First-principles data

γ-Si3N4 (space group Fd-3m) by PBE (remark: doubtful) -> formation energy per atom -1.0 eV atom⁻¹; vs experiment: formation enthalpy = -776 kJ/mol (powder, oxide melt drop solution calorimetry)